Calculated properties

WMo4Al3 in I4/mcm (on the lattice of WMo4Si3) was studied in PBEsol, where its theoretical band gap equals 0.00 eV.

Al2NiRu4W in R-3m (ε_biax = +1.2% in the (10-10) plane) was studied in HSE06, where its theoretical band gap equals 0.00 eV.

Within N12-SX, LaPtAu2 in C2/c is found to have a theoretical band gap of 0.00 eV.

ε-molybdenum trioxide was studied in B1WC, where its theoretical band gap equals 3.18 eV. In experiments on MoO3 (orthorhombic, Pnma), the band gap is 3.03 eV (powder, UV-vis diffuse reflectance).

Y2SiWO8 in I-4 was studied in HSE06, where its theoretical band gap equals 4.42 eV.

magnesium metagermanate in P21/m was studied in LMBJ, where its theoretical band gap equals 5.86 eV. Measurements on MgGeO3 (Pbca) find an optical gap of 5.68 eV (polycrystal, 295 K, diffuse reflectance).

C10H6B2F4N4 in C2/m (pressure: 6 GPa) was studied in r2SCAN+rVV10, where its theoretical band gap equals 3.65 eV.

Within r2SCAN+D3(BJ), 3R-Lu2CCl2 (pressure: 2 GPa) is found to have a theoretical band gap of 1.15 eV.

Within HSE06+D3, ordered Ga0.625Al0.375Se0.875S0.125 in P3m1 (pressure: 2 GPa) is found to have a theoretical band gap of 1.59 eV.

WHfS3Se in R3m was studied in HSE06+D3(BJ), where its theoretical band gap equals 0.00 eV.

Within HSE06, SrZn7O8 in P3m1 (on the lattice of CaZn7O8) is found to have a theoretical band gap of 2.71 eV.

Te2Se in P63mc (optimized starting from the Cmc2_1 phase) was studied in HSE06+D3(BJ), where its theoretical band gap equals 0.79 eV.

Within r2SCAN, Nb2SSeTe2 in P3m1 (-0.5% biaxial strain in the (0001) plane) is found to have a theoretical band gap of 0.00 eV.

Within M08-SO, Na3BrI2 in Cm is found to have a theoretical band gap of 5.93 eV.

Au4Cr in C2/m was studied in r2SCAN, where its theoretical band gap equals 0.00 eV.

Within PBEsol, Gadox (gadolinium oxysulfide) (ε_biax = +2.25% in the (11-20) plane) is found to have a theoretical band gap of 1.78 eV. In experiments on unstrained Gd2O2S (P-3m1), the optical gap is 4.6 eV (roughly, at an unstated temperature).